CdHgZn₃Se₅ in #160 was studied in PET-OMAD-S (machine-learned potential) (remark: doubtful: the k-mesh, or the interpolation on it, may be too coarse), where its lattice contribution to the c-axis thermal conductivity at 300 K equals 0.599 W/(m K).
Within DFT (PBEsol), Zn₃WN₄ in #121 (remark: doubtful: two programs disagree under PBEsol) is found to have a lattice contribution to the c-axis thermal conductivity at 300 K of 42.22 W/(m K).
Mg₂CdO₃ in #164 was studied in DFT (PBEsol) (remark: doubtful), where its lattice contribution to the c-axis thermal conductivity at 300 K equals 7.004 W/(m K).
In₂AlSbAs₂ in #156 was studied in DFT (PBEsol) (remark: doubtful: two programs disagree under PBEsol), where its lattice contribution to the c-axis thermal conductivity at 300 K equals 6.456 W/(m K).
Experimentally, unstrained BN (P63/mmc) has a thermal conductivity of 3.3 W/(m K) (along c, 295 K, thermoreflectance). Within r2SCAN+rVV10, hexagonal boron nitride (+2.4% (0001) biaxial strain) (remark: doubtful: two programs disagree under rev-vdW-DF2) is found to have a lattice contribution to the c-axis thermal conductivity at 300 K of 11.03 W/(m K).
As measured, CdSiP2 (I-42d) has a thermal conductivity of 13.6 W/(m K) (chalcopyrite, single crystal). Within DFT (PBEsol), cadmium silicon phosphide chalcopyrite (remark: doubtful: two programs disagree under PBEsol) is found to have a lattice contribution to the c-axis thermal conductivity at 300 K of 12.20 W/(m K).
Within DFT (PBEsol), Mg₃Cd₃S₅Se in #156 (remark: doubtful) is found to have a lattice contribution to the c-axis thermal conductivity at 300 K of 4.494 W/(m K).
Within r2SCAN meta-GGA, Ca2TeF2 in I4/mmm (remark: doubtful: two programs disagree under PBEsol) is found to have a lattice contribution to the c-axis thermal conductivity at 300 K of 3.290 W/(m K).
Within DFT (PBEsol), CdZn3O4 in R3m (remark: doubtful) is found to have a lattice contribution to the c-axis thermal conductivity at 300 K of 5.626 W/(m K).
Measurements on MoTe2 (P63/mmc) find a thermal conductivity of 2.5 W/(m K) (single crystal, along c, 300 K, TDTR). 2H-MoTe2 in P63/mmc was studied in r2SCAN+rVV10 (remark: doubtful), where its lattice contribution to the c-axis thermal conductivity at 300 K equals 2.498 W/(m K).
Be4ZnSe5 in R3m was studied in r2SCAN meta-GGA (remark: doubtful), where its lattice contribution to the c-axis thermal conductivity at 300 K equals 15.40 W/(m K).
Be₃Cd₅S₈ in #160 was studied in DFT (PBEsol) (remark: doubtful), where its lattice contribution to the c-axis thermal conductivity at 300 K equals 3.591 W/(m K).
aluminum monotelluride (AlTe) in #160 was studied in r2SCAN+D3(BJ) (remark: doubtful: two programs disagree under rev-vdW-DF2), where its lattice contribution to the c-axis thermal conductivity at 300 K equals 1.533 W/(m K).
Within rVV10, tungsten ditelluride (WTe₂) in #160 (remark: doubtful) is found to have a lattice contribution to the c-axis thermal conductivity at 300 K of 1.994 W/(m K).
Sc₄In₃N₇ in #160 was studied in r2SCAN meta-GGA (remark: doubtful: two programs disagree under PBEsol), where its lattice contribution to the c-axis thermal conductivity at 300 K equals 7.237 W/(m K).
PbGe₂ in #164 was studied in r2SCAN meta-GGA (remark: doubtful: two programs disagree under PBEsol; metallic, and in good metals electrons carry most of the heat; the lattice part leaves out scattering by electrons, so may be too high), where its lattice contribution to the c-axis thermal conductivity at 300 K equals 7.044 W/(m K).
SrCaO₂ in #123 was studied in DFT (PBEsol) (remark: doubtful: two programs disagree under PBEsol), where its lattice contribution to the c-axis thermal conductivity at 300 K equals 5.951 W/(m K).
When Si0.75Ge0.25 (alloy, amorphous) is measured, the thermal conductivity is 0.76 W/(m K) (film, differential 3-omega). GeSi₃ in #115 (at 0.5 GPa) was studied in r2SCAN meta-GGA (remark: doubtful: two programs disagree under PBEsol), where its lattice contribution to the c-axis thermal conductivity at 300 K equals 77.03 W/(m K).
Within r2SCAN meta-GGA, Ge₅Sn in #164 (remark: doubtful; metallic, and in good metals electrons carry most of the heat; the lattice part leaves out scattering by electrons, so may be too high) is found to have a lattice contribution to the c-axis thermal conductivity at 300 K of 16.44 W/(m K).
NaBeAs in P4/nmm was studied in DFT (PBEsol) (remark: doubtful: two programs disagree under PBEsol), where its lattice contribution to the c-axis thermal conductivity at 300 K equals 3.665 W/(m K).
GeTiO₃ in #148 was studied in DFT (PBEsol) (remark: doubtful), where its lattice contribution to the c-axis thermal conductivity at 300 K equals 0.701 W/(m K).
BeZnTe₂ in #115 was studied in r2SCAN meta-GGA, where its lattice contribution to the c-axis thermal conductivity at 300 K equals 17.44 W/(m K).
Experiment gives AgGa5Te8 (I41/a) a thermal conductivity of 0.54 W/(m K) (polycrystal, 295 K, laser flash). AgGa₅Te₈ in #111 was studied in r2SCAN meta-GGA (remark: doubtful), where its lattice contribution to the c-axis thermal conductivity at 300 K equals 1.473 W/(m K) and its lattice thermal conductivity (κ_xx + κ_yy + κ_zz)/3 at 300 K with one isotope per element equals 2.871 W/(m K).
Within r2SCAN meta-GGA, TiSi₄C₅ in #156 (remark: doubtful) is found to have a lattice contribution to the c-axis thermal conductivity at 300 K of 40.24 W/(m K).
RbLi2As in R3m was studied in DFT (PBEsol) (remark: doubtful), where its lattice contribution to the c-axis thermal conductivity at 300 K equals 1.596 W/(m K).
Within r2SCAN meta-GGA, GeSi₅ in #119 (at 3 GPa) (remark: doubtful: two programs disagree under PBEsol) is found to have a lattice contribution to the c-axis thermal conductivity at 300 K of 59.93 W/(m K).
Within r2SCAN meta-GGA, Al₄P₃Bi in #160 (remark: doubtful; metallic, and in good metals electrons carry most of the heat; the lattice part leaves out scattering by electrons, so may be too high) is found to have a lattice contribution to the c-axis thermal conductivity at 300 K of 5.703 W/(m K).
BeCd2STe2 in P63mc was studied in DFT (PBEsol) (remark: doubtful: two programs disagree under PBEsol), where its lattice contribution to the c-axis thermal conductivity at 300 K equals 1.438 W/(m K).
Within DFT (PBEsol), ScGa₅N₆ in #156 (remark: doubtful: two programs disagree under PBEsol) is found to have a lattice contribution to the c-axis thermal conductivity at 300 K of 50.24 W/(m K).
ZnAlAsSe in #160 was studied in r2SCAN meta-GGA (remark: doubtful), where its lattice contribution to the c-axis thermal conductivity at 300 K equals 16.44 W/(m K).
InAlN₂ in #156 (at 6 GPa) was studied in DFT (PBEsol) (remark: doubtful: two programs disagree under PBEsol), where its lattice contribution to the c-axis thermal conductivity at 300 K equals 79.90 W/(m K).
Within r2SCAN meta-GGA, Cd₃ZnS₂Te₂ in #160 (remark: doubtful) is found to have a lattice contribution to the c-axis thermal conductivity at 300 K of 2.951 W/(m K).